{"compound": "tetragonal Cu3SbSe4", "space_group": "I-42m", "method": "AM05", "C33 [GPa]": 83.6, "C44 [GPa]": 30.8, "C66 [GPa]": 28.6}
{"compound": "cubic Mg2Si", "space_group": "Fm-3m", "method": "B3LYP", "C33 [GPa]": 124, "C44 [GPa]": 47.4, "C66 [GPa]": 47.4, "measured": "C44 = 46.4 GPa (300 K)"}
{"compound": "Nb4AlC3", "space_group": "P63/mmc", "method": "PBE0", "C33 [GPa]": 368, "C44 [GPa]": 182, "C66 [GPa]": 174}
{"compound": "marcasite-type FeSe2", "method": "DFT-PBEsol", "C33 [GPa]": 263, "C44 [GPa]": 76.4, "C66 [GPa]": 130}
{"compound": "rutile ZnF2", "space_group": "P42/mnm", "method": "vdW-DF3-opt2", "C33 [GPa]": 192, "C44 [GPa]": 34.0, "C66 [GPa]": 80.1, "measured": "C33 = 192.2 GPa, C44 = 39.5 GPa, C66 = 80.7 GPa"}
{"compound": "hexagonal Be", "space_group": "P6_3/mmc", "method": "DFT-HSE06", "C33 [GPa]": 400, "C44 [GPa]": 181, "C66 [GPa]": 148, "measured": "C33 = 336.4 GPa (hcp, single crystal), C44 = 164.6 GPa (hexagonal, single crystal, 225 K), C66 = 132.8 GPa"}
{"compound": "AlB2-type VB2", "method": "DFT-PBEsol", "C33 [GPa]": 515, "C44 [GPa]": 243, "C66 [GPa]": 293}
{"compound": "Zr2SnC MAX phase", "space_group": "P63/mmc", "method": "vdW-DF3-opt2", "C33 [GPa]": 243, "C44 [GPa]": 96.1, "C66 [GPa]": 83.3}
{"compound": "cubic SnBaO3", "method": "r2SCAN+D3", "C33 [GPa]": 302, "C44 [GPa]": 106, "C66 [GPa]": 106}
{"compound": "rock salt CsF", "space_group": "Fm-3m", "method": "BLYP", "C33 [GPa]": 33.4, "C44 [GPa]": 8.3, "C66 [GPa]": 8.3, "measured": "C44 = 7.03 GPa (NaCl structure, single crystal, 298 K, adiabatic, ultrasonic)"}
{"compound": "rutile FeF2", "space_group": "P42/mnm", "method": "revTPSS", "C33 [GPa]": 167, "C44 [GPa]": 32.6, "C66 [GPa]": 73.5, "measured": "C33 = 173.2 GPa (298 K)"}
{"compound": "gadolinium orthoferrite (FeGdO3)", "method": "DFT-PBEsol", "C33 [GPa]": 267, "C44 [GPa]": 80.3, "C66 [GPa]": 106}
{"compound": "β-PbF2", "method": "BEEF-vdW", "C33 [GPa]": 96.3, "C44 [GPa]": 19.1, "C66 [GPa]": 19.1, "measured": "C44 = 24.54 GPa (cubic, single crystal, 300 K)"}
{"compound": "tetragonal Cu2CeSi2", "space_group": "I4/mmm", "method": "AM05", "C33 [GPa]": 210, "C44 [GPa]": 99.2, "C66 [GPa]": 75.8}
{"compound": "rock salt EuTe", "method": "optB88-vdW", "C33 [GPa]": 100, "C44 [GPa]": 15.7, "C66 [GPa]": 15.7, "measured": "C44 = 16.3 GPa (single crystal, 77.6 K, ultrasonic velocities)"}
{"compound": "W", "space_group": "Im-3m", "method": "HSE06+D3", "C33 [GPa]": 638, "C44 [GPa]": 183, "C66 [GPa]": 183, "measured": "C44 = 151 GPa (bcc, single crystal, 298 K)"}
{"compound": "cubic CaRbF3", "method": "MS2", "C33 [GPa]": 115, "C44 [GPa]": 20.0, "C66 [GPa]": 20.0}
{"compound": "B1 LiBr", "method": "rev-vdW-DF2", "C33 [GPa]": 49.5, "C44 [GPa]": 20.3, "C66 [GPa]": 20.3, "measured": "C44 = 18.85 GPa (300 K)"}
{"compound": "cubic CsPbCl3", "space_group": "Pm-3m", "method": "DFT-r2SCAN", "C33 [GPa]": 57.4, "C44 [GPa]": 5.5, "C66 [GPa]": 5.5, "measured": "C44 = 5.04 GPa (by ultrasound)"}
{"compound": "defect stannite In2HgTe4", "method": "vdW-DF2", "C33 [GPa]": 28.3, "C44 [GPa]": 12.9, "C66 [GPa]": 18.4, "measured": "C33 = 44.7 GPa (defect stannite, single crystal, 77 K or room temperature, ultrasonic pulse superposition), C44 = 21.4 GPa (defect stannite, single crystal, 77 K or room temperature, ultrasonic pulse superposition), C66 = 24.1 GPa (defect stannite, single crystal, ultrasonic pulse superposition)"}
{"compound": "AlGdO3 perovskite", "method": "DFT-r2SCAN", "C33 [GPa]": 396, "C44 [GPa]": 147, "C66 [GPa]": 160}
{"compound": "γ-CuI", "space_group": "F-43m", "method": "DFT-HSE06", "C33 [GPa]": 47.9, "C44 [GPa]": 20.6, "C66 [GPa]": 20.6, "measured": "C44 = 18.2 GPa (sphalerite)"}
{"compound": "α-Tl", "method": "r2SCAN+D3", "C33 [GPa]": 57.0, "C44 [GPa]": 8.3, "C66 [GPa]": 3.6, "measured": "C33 = 52.91 GPa (alpha, hcp, single crystal, 295 K, adiabatic), C44 = 7.3 GPa (hcp, 300 K), C66 = 2.7 GPa (hcp, 300 K)"}
{"compound": "rock salt KBr", "method": "LAK", "C33 [GPa]": 48.0, "C44 [GPa]": 5.4, "C66 [GPa]": 5.4, "measured": "C44 = 5.08 GPa (single crystal, 298 K)"}